Task: estimate the PBEsol result for Cd5Zn5S2Te8 [Cm] (-1% biaxial strain in the (100) plane).
Answer: theoretical minimum direct band gap 0.214 eV

Q: What does PBEsol give for rhombohedral AgBiSe2 [R-3m] (+1.2% uniaxial strain along [11-20]) (remark: without LO-TO splitting)?
A: The highest optical phonon frequency at Γ is 155 cm⁻¹.

Task: estimate the PBE+U result for Mn2Sb2O7 [Fd-3m].
Answer: lattice parameter a 10.29 Å
As measured, Mn2Sb2O7 (Fd-3m) has a = 10.107 Å (neutron powder diffraction).

Task: estimate the LDA result for γ-Ge3N4 [Fd-3m].
Answer: relative total energy (P63/m phase taken as zero) 71.61 meV atom⁻¹